{"formula": "CdZnS2", "sg": "P3m1", "xc": "RPBE", "theoretical band gap [eV]": 1.51}
{"formula": "Mo2RuCuAl8", "sg": "Pmm2", "case": "(001)-plane biaxial strain: +2%", "xc": "r²SCAN", "theoretical band gap [eV]": 0.00}
{"formula": "InGaS2", "sg": "R3m", "xc": "HSE06@PBE", "theoretical band gap [eV]": 1.63}
{"formula": "rhombohedral cesium germanium chloride", "xc": "r²SCAN", "theoretical band gap [eV]": 2.41}
{"formula": "TiSnS4", "sg": "P-3m1", "case": "+2.4% biaxial strain in the (0001) plane", "xc": "HSE", "remark": "doubtful: the step to a band edge, which was taken from another method's bands, may not hold here", "theoretical band gap [eV]": 1.02}
{"formula": "L10 NiCu", "sg": "P4/mmm", "xc": "optB88-vdW", "theoretical band gap [eV]": 0.00}
{"formula": "NiCrO4", "sg": "Cmcm", "case": "-1% uniaxial strain along [100]", "xc": "r²SCAN", "theoretical band gap [eV]": 1.18}
{"formula": "A15 Mo3Ga", "case": "(001)-plane biaxial strain: +2.25%", "xc": "LDA", "theoretical band gap [eV]": 0.00, "experiment": "unstrained Mo3Ga (Pm-3n): band gap = 0 eV (a metal, no gap)"}
{"formula": "YBi2O4Cl", "sg": "P4/mmm", "xc": "GGA-PBE", "theoretical band gap [eV]": 1.43, "experiment": "band gap = 2.5 eV (powder, diffuse reflectance)"}
{"formula": "GaB2N2P", "sg": "Cm", "case": "at 5 GPa", "xc": "HSE06@PBE", "theoretical band gap [eV]": 1.94}
{"formula": "V2NbC3", "sg": "P-3m1", "xc": "LDA", "theoretical band gap [eV]": 0.00}
{"formula": "CdSnO2", "sg": "P4/nmm", "xc": "HSE06@PBE", "theoretical band gap [eV]": 1.52}
{"formula": "CdZnSe2", "sg": "P3m1", "xc": "HSE06@PBE", "theoretical band gap [eV]": 1.61, "experiment": "CdZnSe2 (alloy, F-43m): band gap = 2.1 eV (experimental value quoted from Adachi's 2009 compilation)"}
{"formula": "tetragonal zirconia", "xc": "r²SCAN", "theoretical band gap [eV]": 4.57, "experiment": "band gap = 5.8 eV (tetragonal)"}
{"formula": "K2AgSbCl6", "sg": "Fm-3m", "xc": "WC", "theoretical band gap [eV]": 1.05}
{"formula": "HfZrGe2O8", "sg": "I-4", "xc": "HSE06@PBE", "theoretical band gap [eV]": 5.89}
{"formula": "AuIn", "sg": "Cm", "xc": "GGA-PBEsol", "theoretical band gap [eV]": 0.00, "experiment": "AuIn (phase not stated): band gap = 0 eV (a metal, no gap)"}
{"formula": "Ba2TiPbO6", "sg": "Fm-3m", "xc": "TASK", "theoretical band gap [eV]": 2.22}
{"formula": "NbBi2O6", "sg": "Pbca", "case": "at 10 GPa", "xc": "LDA", "theoretical band gap [eV]": 0.00}
{"formula": "rock-salt sodium bromide", "xc": "rSCAN", "theoretical band gap [eV]": 4.91, "experiment": "band gap = 7.4 eV"}
{"formula": "Ba2ZrPbO6", "sg": "P4/mmm", "xc": "GGA-PBEsol", "theoretical band gap [eV]": 0.58}
{"formula": "Cr2OSCl2", "sg": "Pmm2", "xc": "HSEsol", "theoretical band gap [eV]": 2.32}
{"formula": "Cu2Ag5In3", "sg": "Pm", "case": "(001)-plane biaxial strain: +1.5%", "xc": "r²SCAN", "theoretical band gap [eV]": 0.00}
{"formula": "rhombohedral BaTiO3", "sg": "R3m", "case": "-1% uniaxial strain along [0001]", "xc": "HSE", "theoretical band gap [eV]": 3.93, "experiment": "unstrained BaTiO3 (tetragonal, P4mm): band gap = 3.3 eV"}